Computed values

rhombohedral CsCdN₃O₆ in R3, No. 146, neutral vacancy on the N sublattice, simulation box of 33 atoms
functional: SCAN+rVV10
calculated widest gap in the density of states around E_F: 1.344 eV
calculated E_LUMO − E_HOMO: 1.344 eV

Zr3TiNi8 in Immm
functional: EAM (force field)
remark: doubtful: it relaxed to a cell whose proportions differ from the given one's by over 8%
shear modulus (VRH average): 47.20 GPa
isotropic Young's modulus in the Voigt–Reuss–Hill (VRH) scheme: 126.9 GPa
Γ-point frequency of the computational cell's topmost phonon branch: 294.1 cm⁻¹
energy of mixing ΔE_mix (reference states: TiNi₂ and ZrNi₂, both in space group I4/mmm): -16.65 meV atom⁻¹
Poisson's ratio from the Hill-averaged bulk and shear moduli: 0.344
longitudinal wave velocity of the polycrystalline aggregate: 4.957 km s⁻¹

tetragonal AgPtCu₁₀ in I4/mmm, No. 139
functional: EAM (force field)
compression modulus: 107 GPa

InTaO4 in C2/m, (001) surface, 13.2 Å film
functional: r²SCAN
calculated electronic band gap: 2.93 eV

rhombohedral Zr₂Rh₃Si in R3̄m, No. 166, neutral Rh-on-Si antisite, simulation box of 24 atoms
functional: HISS
density of states N(E) averaged over approximately E_F ± 0.4 eV: 0.444 states/eV per atom

tetragonal Sc₅RhPd₄ in P4/mmm, No. 123
functional: SevenNet-0 (machine-learned potential)
elastic stiffness coefficient c44: 21.03 GPa
Poisson's ratio from the Hill-averaged bulk and shear moduli: 0.459

triclinic MnBiAsO₅ in P1̄, No. 2, Cr incorporated on the Mn sublattice, 1 out of 4
functional: GGA-PBEsol
net μ_spin per cell: 1.002 μ_B
maximum atom-resolved spin moment: 4.158 μ_B

trigonal Y₉In₃O₂ in P3̄m1, No. 164, Cd incorporated on the In sublattice (site 1 of 2), 1 out of 6
functional: r²SCAN
lattice parameter a: 6.809 Å
unit-cell parameter c: 8.358 Å
mean dopant-site bond length (CN = 12): 3.404 Å
relative change in mean atomic volume: -0.068 %

Au2CuSn4 in C2/m, (110) surface, 3.9 Å film
functional: HSE
work function: 4.35 eV

rhombohedral Au₃Cu in R3̄m, No. 166
functional: HSEsol
calculated electronic band gap: 0.00 eV
lab value: Au3Cu (ordered L1_2, Pm-3m): band gap 0 eV (metallic, no gap)

monoclinic Ag₆Al in C2/m, No. 12
functional: MACE-MPA-0 (machine-learned potential)
average volume per atom: 17.6 Å³/atom

Hg2Zn3Se2Te3 in R3m
functional: PET-OMAD-S (machine-learned potential)
formation enthalpy: -0.34 eV per atom

orthorhombic MgSc₂SnN₄ in Pmm2, No. 25, neutral vacancy on the Sn sublattice, simulation box of 32 atoms
functional: TASK
remark: doubtful: the moment doesn't fit the electron count, so bands are partly filled on this k-mesh
net μ_spin per cell: 3.896 μ_B
maximum atom-resolved spin moment: 1.007 μ_B

chalcopyrite CdSiAs2 in I-42d, Se substituting for Si, 1 in 10
functional: r²SCAN
ΔE_sub: 2.25 eV

tetragonal Nb₃Au in P4/mmm, No. 123, Cd incorporated on the Au sublattice, 1 out of 8
functional: HSE
density of states N(E) averaged over approximately E_F ± 0.4 eV: 0.731 states/eV per atom

rhombohedral Ga₄Al₃Sb₇ in R3, No. 146, neutral vacancy on the Sb sublattice (next to 3 Al and 1 Ga), pure-element reservoirs, 28-atom supercell
functional: HSE
remark: doubtful: it includes the strain energy of another functional's geometry
formation energy: 3.94 eV

monoclinic AgAuTe in C2/m, No. 12, Co incorporated on the Ag sublattice, 1 out of 8
functional: GGA-PBEsol
density of states N(E) averaged over approximately E_F ± 0.4 eV: 0.354 states/eV per atom
spin polarisation near the Fermi level: -24.89 %
net μ_spin per cell: 1.83 μ_B
maximum atom-resolved spin moment: 1.458 μ_B

orthorhombic Si₁₃C in Imm2, No. 44, P incorporated on the Si sublattice (site 3 of 7), P doping level: 3.85%
functional: GGA-PBEsol
calculated E_LUMO − E_HOMO: 0.000 eV

hexagonal Sc₂N in P6₃mc, No. 186
functional: optPBE-vdW
remark: doubtful: it includes the strain energy of another functional's geometry
formation enthalpy: -1.36 eV per atom

tetragonal Nb₇Mo in I4/mmm, No. 139, (100)-oriented surface, d_slab = 6.9 Å
functional: HSE
remark: doubtful: it includes the strain energy of another functional's geometry
specific surface energy: 2.44 J/m²

cubic YRuZn₄ in F4̄3m, No. 216
functional: r²SCAN
lattice parameter a: 7.177 Å

cubic CrAl₇ in Fm3̄m, No. 225, neutral vacancy on the Al sublattice (next to 10 Al and 2 Cr), simulation box of 32 atoms
functional: AM05
density of states N(E) averaged over approximately E_F ± 0.4 eV: 0.490 states/eV per atom
spin polarisation near the Fermi level: 6.69 %
maximum atom-resolved spin moment: 2.946 μ_B

monoclinic Hf₃Ti₂Se₁₀ in C2/m, No. 12
functional: rVV10
average volume per atom: 24.5 Å³/atom

rhombohedral RbInS₂ in R3̄m, No. 166
functional: r²SCAN
average volume per atom: 25.4 Å³/atom
lab value: RbInS2 (C2/c): volume 29.33 Å³/atom (diffraction)